First-principles data

rev-vdW-DF2 gives ScNbGa (space group P4/nmm, #129) (remark: doubtful: the cell isn't fully relaxed) an electronic density of states near the Fermi level (within about 0.2 eV) of 0.596 states/eV per atom.
r2SCAN+rVV10 predicts that Ru2CoAl3 (space group P4/mmm, #123) has a formation energy from the elements of -0.64 eV/atom.
HSE12s predicts that Y2TeSe (space group R3m, #160) (under uniaxial strain of +0.75% in the [11-20] direction) has a computed energy gap of 0.00 eV.
WC gives orthorhombic Cu2GeSe3 (space group Imm2) an electronic density of states near the Fermi level (within about 0.2 eV) of 0.157 states/eV per atom.
GGA-PBEsol gives RhPd (space group P4/mmm, #123) a phonon-limited basal-plane resistivity at 300 K of 8.124 uOhm cm, a phonon contribution to the c-axis resistivity at 300 K of 7.597 uOhm cm, an electron-phonon coupling constant λ of 0.385 and an electron mean free path at 300 K of 5.796 nm.
HLE17 gives PtN2O2 (space group R-3m, #166) (under an applied pressure of 2 GPa) a computed energy gap of 1.90 eV.
HSE12s predicts that MgCd2ZnSO3 (space group Pm, #6) (under uniaxial strain of -0.8% in the [010] direction) has a computed E_g (direct) of 1.819 eV, a total energy per atom referenced to zero strain of 0.293 meV/atom and a σ (uniaxial, tension positive) of -0.751 GPa.
GGA-PBEsol gives WPd2 (space group Immm, #71) (using the NbPd2 cell parameters) an electronic density of states near the Fermi level (within about 0.2 eV) of 0.579 states/eV per atom and a Fermi-surface average of v_F of 4.787 10⁵ m/s.
GGA-PBEsol predicts that GeSi2C3 (space group Cm, #8) has a cell parameter a of 10.44 Å, a lattice parameter b of 3.130 Å, a lattice parameter c of 4.575 Å, a ρ of 4.056 g/cc, a mean nearest-neighbour (NN) spacing of 1.761 Å and a lattice angle β of the conventional cell of 115.4 deg.
MACE-MPA-0 (machine-learned potential) gives NiPt5Fe2 (space group I4/mmm, #139) (-2.4% isotropic strain within the (001) plane) a volume of 14.1 A^3/atom.
MS-PBEl predicts that AlYSn2 (space group I4/mmm, #139) (remark: doubtful: it includes the strain energy of another functional's geometry) has a formation energy from the elements of -0.45 eV/atom.
GGA-PBEsol predicts that wurtzite ZnSe has a computed energy gap of 1.29 eV. In the lab, ZnSe (P63mc) shows a band gap of 2.87 eV (at 15 K, by transmission spectroscopy, on a single crystal).
r²SCAN predicts that SrCaHf2N4 (space group P4mm, #99) (-0.8% isotropic strain within the (001) plane) has a volume of 16.0 A^3/atom.
HSE06 gives SnCl2 (space group C2/m, #12) (+2.4% isotropic strain within the (100) plane) a computed E_g (direct) of 3.272 eV. In the lab, unstrained SnCl2 (Pnma) shows a band gap of 3.9 eV (300 K, diffuse reflectance).
r2SCAN-L predicts that CrPd3 (space group Pm-3m, #221) (using the CrRh3 cell parameters) has a net spin moment of 0.70 μB per atom.
HSE06 gives CaRh3GaGe (space group P-6m2, #187) a volume of 17.1 A^3/atom.
PBEsol+D3(BJ) predicts that Zn4As2IBr (space group I-4) (-1.6% biaxial strain in the (100) plane) has a computed energy gap of 1.15 eV.
rMGGAC predicts that RbKBr2F2 (space group Cmcm, #63) (+3% isotropic strain within the (100) plane) has a computed energy gap of 2.75 eV.
r2SCAN+rVV10 predicts that MnCo2Zn4 (space group R-3m) has a volume of 12.7 A^3/atom.
GGA-PBEsol predicts that Ti6In2O (space group Fm-3m, #225) has a volume of 15.6 A^3/atom.
RS-DDH gives Li5HF4 (space group R-3m, #166) (+2% isotropic strain within the (0001) plane) a computed energy gap of 8.67 eV.
SevenNet-l3i5 (machine-learned potential) predicts that BaCdCu2Zn (space group I-4m2, #119) (remark: without LO-TO splitting) has an ω_max(Γ) of 137 cm-1.
DD-r2SCANH gives Li2ScGaSe4 (space group I-4, #82) a computed E_g (direct) of 4.051 eV.
GGA-PBEsol predicts that Ag2SrSnCl6 (space group R3) has a lowest q = 0 optical phonon frequency ν_opt (minus sign if imaginary) of 43.44 cm-1, a mean electronic dielectric constant ε_∞ of 4.082, a static refractive index n(0) averaged over directions of 2.021 and an optical anisotropy Δn (n_e − n_o) of -0.038.